Computed values

| compound | space group | case | lab value | method | remark | result |
|---|---|---|---|---|---|---|
| trigonal SnReS2Se2 | P3m1 | (0001) in-plane biaxial strain of +1.5% | - | r2SCAN meta-GGA | - | density of states within about 0.2 eV of the Fermi level 0.344 states/eV per atom |
| orthorhombic Cu3Al | Pmmm | - | - | DFT-LDA | - | density of states within about 0.2 eV of the Fermi level 0.276 states/eV per atom; mean Fermi velocity 10.42 10⁵ m/s |
| Ti4CN3 | Cmmm | +1.6% uniaxial strain along [001] | - | GFN1-xTB (tight binding) | - | volume 9.4 Å³/atom |
| Al4SbPAs2 | Pm | - | - | PET-OMat-S (machine-learned potential) | - | elastic Debye temperature 364.9 K |
| rhombohedral In3Al2As4Bi | R3m | - | - | MACE-MPA-0 (machine-learned potential) | - | volume 28.6 Å³/atom |
| trigonal In4Te2SeS | P3m1 | - | - | MACE-MPA-0+D3(BJ) (machine-learned potential) | - | volume 31.5 Å³/atom |
| Cs2Pb2Cl3Br3 | P-4m2 | +3% biaxial strain in the (001) plane, other dimensions held | - | DFT (PBE) | - | mean distance to the nearest neighbour 3.206 Å; shortest distance from Cl to its first shell of neighbours 2.841 Å; longest distance from Cl to its first shell of neighbours 3.027 Å |
| rhombohedral ordered W0.5Mo0.5 | R3 | -0.5% uniaxial deformation along [1-100] | - | DFT (PBE) | - | density of states within about 0.2 eV of the Fermi level 0.423 states/eV per atom; energy relative to the unstrained cell 0.427 meV/atom; uniaxial stress, positive in tension -1.363 GPa |
| CdI2-type HfS2 | - | (0001) in-plane biaxial strain of -1% | - | DFT-LDA | - | lowest optical phonon at the zone centre (negative if imaginary) 154.4 cm⁻¹ |
| ScAlN2 | R3m | +1.5% biaxial strain in the (10-10) plane, other dimensions held | - | DFT (PBEsol) | without LO-TO splitting | highest zone-center phonon frequency 656 cm-1 |
| monoclinic Ca3Co2Si4O14 | Cm | - | - | PBE+U | - | lattice constant a 11.23 Å; lattice constant b 11.02 Å; lattice constant c 5.147 Å; β of the conventional cell 92.00 ° |
| ZrVSe4 | P4/mmm | - | - | PW91 | - | theoretical band gap 0.00 eV |
| B2 AuZn | Pm-3m | - | volume 16.23 Å³/atom (diffraction) | r2SCAN meta-GGA | - | volume 15.7 Å³/atom |
| rhombohedral LiPF6 | R-3 | - | - | DFT (PBE) | - | volume 11.9 Å³/atom |
| FeSe | - | 2D slab, -1.5% in-plane biaxial strain | - | PW91+SOC | doubtful | work function 4.37 eV |
| rhombohedral Fe2S3 | R-3c | -3% uniaxial deformation along [0001] | - | DFT (PBEsol) | - | mean transverse strain 0.771 % |